First-principles data

| compound | space group | case | measured | theory | remark | result |
|---|---|---|---|---|---|---|
| MnSe | R-3m | +2% biaxial strain in the (11-20) plane | - | SevenNet-0 (machine-learned potential) | - | highest zone-centre vibration of the computed cell 192.3 cm⁻¹; energy relative to the unstrained cell 6.455 meV/atom; mean in-plane stress, positive in tension 2.514 GPa |
| Mo-Pt-Ni compound MoPtNi | Imm2, #44 | - | - | GGA-PBEsol | - | calculated band gap 0.0 eV |
| alpha-Ge | - | at 3 GPa | Ge (Fd-3m) at ambient pressure: volume = 22.64 Å³/atom (298 K, diffraction) | GGA-PBE | - | volume 23 Å³/atom |
| ZrNbCN | P4/mmm, #123 | - | - | PET-OMAD-S (machine-learned potential) | - | shear modulus (Hill average) 149.7 GPa; Young's modulus (Hill average) 376.2 GPa; elastic constant C11 430.8 GPa; elastic constant C12 210.9 GPa; elastic constant C13 106.5 GPa; elastic constant C33 608.8 GPa |
| ordered Ru2Ge0.5Si0.5 | P-6m2, #187 | - | - | GGA-PBEsol | - | net moment 0.2 μB/atom |
| Sc3GaN4 | Pm | - | - | GGA-PBE | - | calculated smallest direct gap 1.343 eV |
| SnGe7Se8 | Cm | +2.4% biaxial strain in the (001) plane, other dimensions held | - | PBE0@PBE | doubtful: the k-points may have missed a band edge, or a crossing of bands | calculated band gap 2.3 eV |
| ordered Ge0.5Si0.5O2 | P2_1, #4 | under biaxial strain of -0.75% in the (001) plane | - | GGA-PBE | - | volume 15 Å³/atom |
| CdPbSeTe | P3m1, #156 | - | - | GGA-PBEsol | - | hole mass (harmonic mean over directions) 0.509 m_e |
| Cs2AgAuI3Cl3 | Amm2 | Amm2 order with 67% unlike pairs | - | GGA-PBE | - | energy relative to the Fmm2 order -5.358 meV/atom |
| YAl2BN4 | Cm, #8 | at 6 GPa | - | PET-MAD-S 1.6+D3(BJ) (machine-learned potential) | - | volume 9 Å³/atom |
| PbGe2C | P3m1, #156 | - | - | DFT-LDA | - | density of states within about 0.2 eV of the Fermi level 0.481 states/eV per atom; mean Fermi velocity 6.870 10⁵ m/s |